* monoclinic Li₂GaAlO₄ in C2/m, +2% biaxial strain in the (001) plane: PBE+D3 cell volume per atom 9 Å3/atom
* tetragonal MgPb in P4/mmm, +2.4% biaxial strain in the (001) plane: DFT-LDA cell volume per atom 25 Å3/atom
* BiSbN2Cl2 in Cmmm, at 4.5 GPa: GGA-PBE cell volume per atom 19 Å3/atom
* Ba2ZnBi2 in Ibam, +1.5% biaxial strain in the (010) plane: GGA-PBE cell volume per atom 39 Å3/atom [measured: unstrained Ba2ZnBi2 (Ibam): volume 36.96 Å³/atom (200 K, diffraction)]